First-principles data

At the r2SCAN+U level, monoclinic V3LaSr2O9 (C2/m, No. 12) shows a slope of Eg versus pressure of -17.8 meV/GPa, a calculated band gap volume deformation potential of 3.30 eV, a calculated dE_g^dir/d ln V of 2.97 eV, a slope of ln(magnetic moment) vs. ln(volume) of 0.37 and a bulk modulus of 185 GPa.
At the r2SCAN+U level, orthorhombic Mn2O3Br (Pnma, No. 62) shows a slope of Eg versus pressure of -12.1 meV/GPa, a calculated band gap volume deformation potential of 1.15 eV, a calculated dE_g^dir/d ln V of 0.98 eV, a slope of ln(magnetic moment) vs. ln(volume) of 0.36 and a bulk modulus of 94.6 GPa.
At the r2SCAN+rVV10 level, SbAs3Te6 (P21/m) shows a slope of Eg versus pressure of -15.2 meV/GPa, a calculated band gap volume deformation potential of 0.34 eV, a calculated dE_g^dir/d ln V of 0.58 eV and a bulk modulus of 22.5 GPa.
According to r2SCAN+rVV10, orthorhombic InLa3S6 (Cmc21, No. 36) has a slope of Eg versus pressure of 0.0 meV/GPa, a calculated band gap volume deformation potential of 0.00 eV, a calculated dE_g^dir/d ln V of 0.78 eV and a bulk modulus of 61.3 GPa.
According to DFT (r2SCAN), monoclinic SrNF (C2/m, No. 12) has a slope of Eg versus pressure of -10.8 meV/GPa, a calculated band gap volume deformation potential of 0.75 eV, a calculated dE_g^dir/d ln V of 0.01 eV, a slope of ln(magnetic moment) vs. ln(volume) of 0.51 and a bulk modulus of 69.2 GPa.
According to DFT (r2SCAN), scheelite-type RuKO4 has a slope of Eg versus pressure of -12.8 meV/GPa, a calculated band gap volume deformation potential of 0.33 eV, a calculated dE_g^dir/d ln V of 0.13 eV, a slope of ln(magnetic moment) vs. ln(volume) of 0.10 and a bulk modulus of 25.6 GPa.
According to r2SCAN+rVV10, C8H8Cl4N4Zn (Cmcm) has a slope of Eg versus pressure of -69.5 meV/GPa, a calculated band gap volume deformation potential of 1.33 eV, a calculated dE_g^dir/d ln V of 1.30 eV and a bulk modulus of 19.1 GPa.
According to DFT (r2SCAN), Na6ZnSn2 (C2/m) has a slope of Eg versus pressure of -54.9 meV/GPa, a calculated band gap volume deformation potential of 0.96 eV, a calculated dE_g^dir/d ln V of -2.86 eV and a bulk modulus of 17.4 GPa.
According to DFT (r2SCAN), monoclinic NiP2 (C2/c) has a slope of Eg versus pressure of -23.2 meV/GPa, a calculated band gap volume deformation potential of 2.36 eV, a calculated dE_g^dir/d ln V of 2.69 eV and a bulk modulus of 101 GPa.
At the DFT (r2SCAN) level, ZnTa2O6 (Imm2) shows a slope of Eg versus pressure of 16.2 meV/GPa, a calculated band gap volume deformation potential of -3.11 eV, a calculated dE_g^dir/d ln V of -3.55 eV and a bulk modulus of 192 GPa.
According to r2SCAN+U+rVV10, trigonal MnMg2Br6 (P-31m, No. 162) has a slope of Eg versus pressure of -49.9 meV/GPa, a calculated band gap volume deformation potential of 0.94 eV, a calculated dE_g^dir/d ln V of 0.92 eV, a slope of ln(magnetic moment) vs. ln(volume) of 0.01 and a bulk modulus of 18.8 GPa.
According to DFT (r2SCAN), orthorhombic CuAgS (Cmcm, No. 63) has a slope of Eg versus pressure of 47.6 meV/GPa, a calculated band gap volume deformation potential of -2.12 eV, a calculated dE_g^dir/d ln V of -2.13 eV and a bulk modulus of 44.5 GPa.
At the DFT (r2SCAN) level, hexagonal Zn3Sr4F14 (P-62m, No. 189) shows a slope of Eg versus pressure of 33.4 meV/GPa, a calculated band gap volume deformation potential of -2.61 eV, a calculated dE_g^dir/d ln V of -2.79 eV and a bulk modulus of 78.0 GPa.
When Bi2Te2Se (alloy, R-3m) is measured, the bulk modulus is 38.3 GPa (synchrotron powder diffraction). At the r2SCAN+rVV10 level, tetradymite-type Bi2Te2Se (R-3m) shows a slope of Eg versus pressure of -150 meV/GPa, a calculated band gap volume deformation potential of 4.15 eV, a calculated dE_g^dir/d ln V of 4.15 eV and a bulk modulus of 27.7 GPa.
At the DFT (r2SCAN) level, triclinic SnMg4N4 (P-1, No. 2) shows a slope of Eg versus pressure of 9.5 meV/GPa, a calculated band gap volume deformation potential of -1.12 eV, a calculated dE_g^dir/d ln V of -1.12 eV and a bulk modulus of 118 GPa.
According to r2SCAN+rVV10, monoclinic PdAs2F8 (C2/m, No. 12) has a slope of Eg versus pressure of -74.6 meV/GPa, a calculated band gap volume deformation potential of 1.32 eV, a calculated dE_g^dir/d ln V of 1.32 eV and a bulk modulus of 17.7 GPa.
At the DFT (r2SCAN) level, Ag2ZnP2O7 (P42/mnm) shows a slope of Eg versus pressure of 3.8 meV/GPa, a calculated band gap volume deformation potential of -0.27 eV, a calculated dE_g^dir/d ln V of -0.39 eV and a bulk modulus of 70.8 GPa.
According to DFT (r2SCAN), trigonal GaAgCaF6 (P-31c, No. 163) has a slope of Eg versus pressure of -50.2 meV/GPa, a calculated band gap volume deformation potential of 1.90 eV, a calculated dE_g^dir/d ln V of 1.90 eV and a bulk modulus of 37.7 GPa.
At the r2SCAN+U+rVV10 level, triclinic NiRe2O8·4H2O (P-1, No. 2) shows a slope of Eg versus pressure of -188 meV/GPa, a calculated band gap volume deformation potential of 3.70 eV, a calculated dE_g^dir/d ln V of 3.48 eV, a slope of ln(magnetic moment) vs. ln(volume) of -0.02 and a bulk modulus of 19.7 GPa.
According to r2SCAN+rVV10, monoclinic MoO3 (Pc, No. 7) has a slope of Eg versus pressure of 181 meV/GPa, a calculated band gap volume deformation potential of -4.96 eV, a calculated dE_g^dir/d ln V of -4.93 eV and a bulk modulus of 27.4 GPa.
At the DFT (r2SCAN) level, BaMg2(PO4)2 (R-3) shows a slope of Eg versus pressure of 74.3 meV/GPa, a calculated band gap volume deformation potential of -4.86 eV, a calculated dE_g^dir/d ln V of -4.86 eV and a bulk modulus of 65.4 GPa.
When SrTiO3 (perovskite, Pm-3m) is measured, the bulk modulus is 174 GPa (isotropic aggregate). At the DFT (r2SCAN) level, tetragonal SrTiO3 (I4/mcm) shows a slope of Eg versus pressure of 17.7 meV/GPa, a calculated band gap volume deformation potential of -3.29 eV, a calculated dE_g^dir/d ln V of -3.29 eV and a bulk modulus of 186 GPa.
According to DFT (r2SCAN), Mg5MnS6 (C2/m) has a slope of Eg versus pressure of -36.3 meV/GPa, a calculated band gap volume deformation potential of 2.93 eV, a slope of ln(magnetic moment) vs. ln(volume) of 0.03 and a bulk modulus of 80.7 GPa.
At the DFT (r2SCAN) level, trigonal K2Ga2O7B2 (P321, No. 150) shows a slope of Eg versus pressure of 62.0 meV/GPa, a calculated band gap volume deformation potential of -3.39 eV, a calculated dE_g^dir/d ln V of -3.42 eV and a bulk modulus of 54.7 GPa.
At the DFT (r2SCAN) level, monoclinic Sr2Ge2S5 (P21/c, No. 14) shows a slope of Eg versus pressure of 11.1 meV/GPa, a calculated band gap volume deformation potential of -0.41 eV, a calculated dE_g^dir/d ln V of -0.36 eV and a bulk modulus of 36.8 GPa.
According to r2SCAN+rVV10, trigonal Ga2NiS4 (P-3m1, No. 164) has a slope of Eg versus pressure of -34.5 meV/GPa, a calculated band gap volume deformation potential of 1.41 eV, a calculated dE_g^dir/d ln V of 1.41 eV, a slope of ln(magnetic moment) vs. ln(volume) of 0.06 and a bulk modulus of 40.8 GPa.
At the r2SCAN+rVV10 level, hexagonal Au6K4S5 (P-62c, No. 190) shows a slope of Eg versus pressure of -42.9 meV/GPa, a calculated band gap volume deformation potential of 1.16 eV, a calculated dE_g^dir/d ln V of 1.16 eV and a bulk modulus of 27.0 GPa.
At the r2SCAN+U level, monoclinic Fe4GeO8 (C2/m, No. 12) shows a slope of Eg versus pressure of 1.2 meV/GPa, a calculated band gap volume deformation potential of -0.19 eV, a calculated dE_g^dir/d ln V of -0.24 eV, a slope of ln(magnetic moment) vs. ln(volume) of 0.07 and a bulk modulus of 157 GPa.
According to r2SCAN+U, tetragonal GaMnMgO4 (P4122, No. 91) has a slope of Eg versus pressure of -6.7 meV/GPa, a calculated band gap volume deformation potential of 1.11 eV, a calculated dE_g^dir/d ln V of 1.10 eV, a slope of ln(magnetic moment) vs. ln(volume) of 0.26 and a bulk modulus of 167 GPa.
At the r2SCAN+U level, Ca4FeO5 (C2/m) shows a slope of Eg versus pressure of -25.1 meV/GPa, a calculated band gap volume deformation potential of 3.06 eV, a calculated dE_g^dir/d ln V of 3.06 eV, a slope of ln(magnetic moment) vs. ln(volume) of 0.01 and a bulk modulus of 122 GPa.
According to r2SCAN+rVV10, monoclinic InLiI4 (P21/c, No. 14) has a slope of Eg versus pressure of -138 meV/GPa, a calculated band gap volume deformation potential of 1.60 eV, a calculated dE_g^dir/d ln V of 1.60 eV and a bulk modulus of 11.6 GPa.
At the r2SCAN+U level, MnOF (R-3m) shows a slope of Eg versus pressure of -2.7 meV/GPa, a calculated band gap volume deformation potential of 0.39 eV, a calculated dE_g^dir/d ln V of 0.41 eV, a slope of ln(magnetic moment) vs. ln(volume) of 0.24 and a bulk modulus of 146 GPa.